First-principles data

revPBE predicts that a V_Al^× center (site 2 of 4) in ordered In0.2Al0.8Sb in Cm (30-atom cell) (remark: doubtful: the moment doesn't fit the electron count, so bands are partly filled on this k-mesh) has a calculated widest gap near the Fermi level of 0.420 eV and a calculated gap between filled and empty levels of 0.000 eV. optB86b-vdW predicts that a V_Se^× center (next to 3 Mo) in ordered W0.5Mo0.5Se2 in P-6m2 (24-atom cell) has a calculated widest gap near the Fermi level of 0.216 eV and a calculated gap between filled and empty levels of 0.216 eV. Experiment gives W0.5Mo0.5Se2 (monolayer, P63/mmc) an optical gap of 1.57 eV (monolayer, 300 K, photoluminescence). DFT-PBEsol predicts that a sheet of H2Al2SO3 has a calculated widest gap near the Fermi level of 1.586 eV and a calculated gap between filled and empty levels of 1.586 eV. HSE06@PBE predicts that a Sb_Al^× center in ordered AlSb0.75As0.25 in P-43m (32-atom cell) has a calculated widest gap near the Fermi level of 0.715 eV and a calculated gap between filled and empty levels of 0.715 eV.